Computed values

orthorhombic indium(II) oxide (InO) in No. 71 by LDA (VWN) → calculated energy band gap 0.42 eV
RuNi2Al3 in P-3m1, -0.75% biaxial strain in the (11-20) plane by DFT-r2SCAN → calculated energy band gap 0.00 eV
C22F14 in P21/c, -3% biaxial strain in the (010) plane by HSE06+D3 → calculated energy band gap 1.28 eV [lab value: C22F14 (P21/c): optical gap 1.78 eV (film, spectroscopic ellipsometry)]
Ni9AlSn2 in P4/mmm, on the lattice of Pt9AlSn2 by DFT-PBEsol → calculated energy band gap 0.00 eV
rhombohedral Ag₂Cu₅ in No. 166 by DFT-HSE06 → calculated energy band gap 0.00 eV
Si4H8N2S2 in C2/c by DFT-HSE06 → calculated energy band gap 4.28 eV
Rh5Cu2 in Immm, +1.2% uniaxial strain along [001] by HSE12s → calculated energy band gap 0.00 eV
Mg2NiGaO6 in R3, +1% biaxial strain in the (0001) plane by DFT-r2SCAN → calculated energy band gap 0.00 eV
cubic GeHfO₃ in No. 221, pressure: 6 GPa by DFT-HSE06 → calculated energy band gap 2.68 eV
rhombohedral CaMgAg₃AuIn₂ in No. 160, 17% unlike-species pairs, R3m ordering by DFT (LDA) → calculated energy band gap 0.00 eV
tetragonal BeTl₂GeTe₄ in No. 121, 100% unlike-species pairs, I4̄2m ordering by DFT-HSE06 → calculated energy band gap 0.91 eV
tetragonal SrSnO3 in I4/mcm, +1.5% biaxial strain in the (001) plane by DFT-r2SCAN → calculated energy band gap 2.24 eV [lab value: unstrained SrSnO3 (Pnma): band gap 4.16 eV]
tetragonal PbSrTi₂O₆ in No. 123, constrained to the BaSrTi₂O₆ lattice by PBE0 → calculated energy band gap 3.96 eV [lab value: Pb0.5Sr0.5TiO3 (alloy): optical gap 3.55 eV (film)]
monoclinic AuAg₄CuSn₄ in No. 6, -2% equibiaxial strain in (001) by DFT-r2SCAN → calculated energy band gap 0.00 eV
orthorhombic Zn₂Ga₃AlIn₂ in No. 71 by DFT-r2SCAN → calculated energy band gap 0.00 eV
tetragonal TiTa₂Mo₅ in No. 139, -1.6% strain applied along the [110] axis by DFT-PBEsol → calculated energy band gap 0.00 eV